With r²SCAN+rVV10, we obtain for triclinic CsLiHg$_2$Br$_6$ in P$\bar{1}$ a rigidity modulus of 8.9 GPa and an E of 22 GPa.
Calculations on W9In in P4/mmm with DFT (r2SCAN) yield a rigidity modulus of 128 GPa and an E of 330 GPa.
Calculations on rhombohedral Li$_5$Mo$_3$O$_8$ in R3m with DFT (r2SCAN) yield a rigidity modulus of 92 GPa and an E of 227 GPa.
Measurements on AlO2H (Pmn21) find a shear modulus of 145.2 GPa (single crystal, Brillouin scattering). With DFT (PBE), we obtain for orthorhombic AlO$_2$H in Pnnm a rigidity modulus of 153 GPa and an E of 368 GPa.